Calculated properties

Calculations on ScAlTaVO8 (space group I-4) with PBEsol+U yield a theoretical band gap of 2.3 eV. Experiment gives bulk Ga2PAs (alloy, F-43m) a band gap of 2.0 eV (300 K). Calculations on Ga2PAs(11-20) (space group P3m1) (4.0 Å thick) with HSE06@PBE yield a theoretical band gap of 2.6 eV. With HSE06, we obtain for MnFeAl2F10 (space group C2/m) a theoretical band gap of 4.6 eV. Calculations on a sheet of In4Se3S (space group Cm) (1 monolayer) with PBE+D3 yield a theoretical band gap of 1.7 eV. Calculations on HfZr2GeSi2N8 (space group Pm) with PBEsol yield a theoretical band gap of 1.9 eV. Calculations on a (100) film of gallium oxide (Ga2O3) (approximately 12 Å thick) with RPBE yield a theoretical band gap of 2.3 eV. With LDA, we obtain for In4TeSeS2 (space group P3m1) (remark: doubtful: the gap is so narrow that the bands may be crossed or inverted) a theoretical band gap of 0.1 eV. With PBE+D3(BJ), we obtain for Hg2ZnSeTe2(100) (space group Imm2) (6.6 Å thick) a theoretical band gap of 0.8 eV. Calculations on In2NAs(11-20) (space group R3m) (3.9 Å thick) with WC yield a theoretical band gap of 1.5 eV. With LDA, we obtain for Fe3Co (space group Immm) a theoretical band gap of 0.0 eV. Calculations on a sheet of AgBiPCl (space group R3m) (layer count 2) with LDA yield a theoretical band gap of 0.0 eV. With PBE0@PBE, we obtain for the (100) surface of SnSiO4 (space group Pmn21) (5.9 Å film) a theoretical band gap of 3.9 eV. Calculations on CaSn3SeS3 (space group P4/mmm) with PBEsol yield a theoretical band gap of 0.0 eV. In experiments on RbBr (Fm-3m), the band gap is 7.4 eV (rocksalt). With PBE0@PBE, we obtain for rock-salt RbBr (space group Fm-3m) a theoretical band gap of 6.2 eV. Calculations on Re3N(11-20) (space group P-6m2) (5.6 Å thick) with r2SCAN yield a theoretical band gap of 0.0 eV. Measurements on SiC (P63mc) find a band gap of 3.3 eV (2H, 298 K, indirect, approximate). With PBEsol, we obtain for 2H-SiC (space group P63mc) a theoretical band gap of 2.1 eV. Calculations on a (110) film of CoAl (about 10 Å thick, with Ga for the outermost Al) with PBE yield a theoretical band gap of 0.0 eV. Calculations on Sn4S5TeSe2 (space group Cm) with HSE06@PBE yield a theoretical band gap of 0.5 eV. Calculations on CdBe4S3Se2(11-20) (space group R3m) (7.2 Å thick) with HSE06 yield a theoretical band gap of 3.7 eV. Calculations on ScSnGeSbS5 (space group P3m1) with HSE06 yield a theoretical band gap of 0.9 eV. With LDA, we obtain for CoNi2Al3 (space group P4/mmm) a theoretical band gap of 0.0 eV. With PBE, we obtain for K2PtSi2(11-20) (space group P-3m1) (5.7 Å thick) (remark: doubtful: the cells may differ in a second way, such as a distortion that only some of them made, so their differences needn't come from the stated change) a theoretical band gap of 0.4 eV. With r2SCAN, we obtain for HfTiS4 (space group Pc) a theoretical band gap of 0.6 eV. Calculations on CsRbPdBiAs (space group Amm2) with HSE06@PBE yield a theoretical band gap of 1.1 eV.